Computed values

With LDA, we obtain for Ba4Ag3Ge20 in Pm-3n a formation energy of -0.31 eV per atom.

Calculations on rhombohedral YbFe2O4 in R-3m with r²SCAN yield a formation energy of -2.24 eV per atom.

With PBEsol, we obtain for B33 ZrNi a formation energy of -0.48 eV per atom. Experiment gives it a formation enthalpy of -97.1 kJ/mol (powder, calorimetry).

Calculations on orthorhombic As2O5 with optB86b-vdW yield a formation energy of -1.18 eV per atom. Measurements on it find a formation enthalpy of -221.1 kcal/mol, or -1.37 eV/atom (298 K).

With BEEF-vdW, we obtain for C54-TiSi2 a formation energy of -0.53 eV per atom. Experimentally, it has a formation enthalpy of -171 kJ/mol (solute-solvent drop calorimetry).

With rev-vdW-DF2, we obtain for Rb2TeI6 in Fm-3m a formation energy of -0.78 eV per atom.

Calculations on monoclinic Eu2W3O12 in C2/c with PBEsol yield a formation energy of -2.48 eV per atom.

Calculations on Er2CdS4 spinel with PBE yield a formation energy of -1.69 eV per atom.